formula; space group; case; experimental value; functional; result
cadmium zinc oxide (CdZn2O3); Cmc2_1, no. 36; temperature: 300, grain: 20; -; DFT (r2SCAN); lattice thermal conductivity along c at 300 K by the Boltzmann equation in r2SCAN 13.56 W/(m K)
Cu2CdSiS4; I-42m, no. 121; temperature: 300; -; DFT (r2SCAN); lattice thermal conductivity along c at 300 K by the Boltzmann equation in r2SCAN 3.39 W/(m K)
CuGa2AsSe2; I-4m2, no. 119; temperature: 300; -; DFT (r2SCAN); lattice thermal conductivity along c at 300 K by the Boltzmann equation in r2SCAN 7.21 W/(m K)
magnesium zirconium trioxide (MgZrO3); R-3, no. 148; temperature: 300; -; DFT (r2SCAN); lattice thermal conductivity along c at 300 K by the Boltzmann equation in r2SCAN 9.29 W/(m K)
TiGeO4; I4_1md, no. 109; temperature: 300; -; DFT (r2SCAN); lattice thermal conductivity along c at 300 K by the Boltzmann equation in r2SCAN 7.03 W/(m K)
Mg2Zn3SeS4; Cm, no. 8; temperature: 300; -; r2SCAN+rVV10; lattice thermal conductivity along c at 300 K by the Boltzmann equation in r2SCAN 9.55 W/(m K)
ordered ZnTe0.125Se0.875; F-43m, no. 216; -; -; DFT (r2SCAN); lattice thermal conductivity along c at 300 K by the Boltzmann equation in r2SCAN 13.54 W/(m K)
Cu3TaTe2Se2; Cmm2, no. 35; temperature: 300; -; DFT (r2SCAN); lattice thermal conductivity along c at 300 K by the Boltzmann equation in r2SCAN 4.03 W/(m K)
ordered Mg0.75Zn0.25Se; Pmn2_1, no. 31; temperature: 300; -; DFT (r2SCAN); lattice thermal conductivity along c at 300 K by the Boltzmann equation in r2SCAN 12.43 W/(m K)
In2Ga4O9; P-3c1; -; -; DFT (r2SCAN); "lattice thermal conductivity along c at 300 K by the Boltzmann equation in r2SCAN 8.69 W/(m K); free path beyond which half of the heat is carried at 300 K by the Boltzmann equation in r2SCAN 43.7 nm; mean lattice thermal conductivity with one isotope of each element at 300 K by the Boltzmann equation in r2SCAN 7.20 W/(m K); share of the heat-carrying phonons' scattering that is by four-phonon collisions at 300 K by the Boltzmann equation in r2SCAN 6.9 %; lattice thermal conductivity in its best direction at 300 K by the Boltzmann equation in r2SCAN 8.69 W/(m K)"
Ge2Te3; C2/m, no. 12; temperature: 300; -; r2SCAN+rVV10; lattice thermal conductivity along c at 300 K by the Boltzmann equation in r2SCAN 0.36 W/(m K)
Sr3Hf2O7; Cmc21; temperature: 300; -; DFT (r2SCAN); lattice thermal conductivity along c at 300 K by the Boltzmann equation in r2SCAN 2.77 W/(m K)
CuTaO3; R-3c; temperature: 300; -; DFT (r2SCAN); lattice thermal conductivity along c at 300 K by the Boltzmann equation in r2SCAN 4.86 W/(m K)
BeAl2SiN4; Pc, no. 7; temperature: 300; -; DFT (r2SCAN); lattice thermal conductivity along c at 300 K by the Boltzmann equation in r2SCAN 121.00 W/(m K)
magnesium cadmium telluride (MgCd2Te3); Cc, no. 9; temperature: 300; -; r2SCAN+rVV10; lattice thermal conductivity along c at 300 K by the Boltzmann equation in r2SCAN 3.71 W/(m K)
Ga4GeSb2Te; I-4, no. 82; temperature: 300; -; r2SCAN+rVV10; lattice thermal conductivity along c at 300 K by the Boltzmann equation in r2SCAN 12.05 W/(m K)
ordered Mg0.2Zn0.8Se; P3m1, no. 156; -; -; DFT (r2SCAN); lattice thermal conductivity along c at 300 K by the Boltzmann equation in r2SCAN 9.01 W/(m K)
zinc tin sulfide (Zn2SnS4); I-4, no. 82; temperature: 300; -; DFT (r2SCAN); lattice thermal conductivity along c at 300 K by the Boltzmann equation in r2SCAN 9.80 W/(m K)
Cu2BeSiTe4; I-4, no. 82; temperature: 300, grain: 20; -; r2SCAN+rVV10; lattice thermal conductivity along c at 300 K by the Boltzmann equation in r2SCAN 12.34 W/(m K)
bismuth scandium sulfide (Bi3ScS6); P2_1/m, no. 11; temperature: 300; -; r2SCAN+rVV10; lattice thermal conductivity along c at 300 K by the Boltzmann equation in r2SCAN 1.11 W/(m K)
Li2CdGeS4; Pmn21; temperature: 300; -; DFT (r2SCAN); lattice thermal conductivity along c at 300 K by the Boltzmann equation in r2SCAN 5.03 W/(m K)
magnesium zinc selenide (MgZn2Se3); Cmc2_1, no. 36; temperature: 300; MgZn2Se3 (alloy, P63mc): thermal conductivity 2.287 W/(m K) (295 K, photopyroelectric calorimetry); DFT (r2SCAN); lattice thermal conductivity along c at 300 K by the Boltzmann equation in r2SCAN 12.80 W/(m K)
lanthanum stannate (La2Sn2O7); Fd-3m, no. 227; temperature: 300; -; DFT (r2SCAN); lattice thermal conductivity along c at 300 K by the Boltzmann equation in r2SCAN 7.46 W/(m K)
Al6C3N2; R-3m, no. 166; temperature: 300; -; DFT (r2SCAN); "lattice thermal conductivity along c at 300 K by the Boltzmann equation in r2SCAN 22.20 W/(m K); rise in the lattice thermal conductivity in r2SCAN at 300 K with one isotope of each element 0.12 %"